According to r2SCAN0, rutile titania has a calculated bandgap energy of 4.38 eV. In experiments on it, the band gap is 2.92 eV (polycrystal, 93% dense, diffuse reflectance).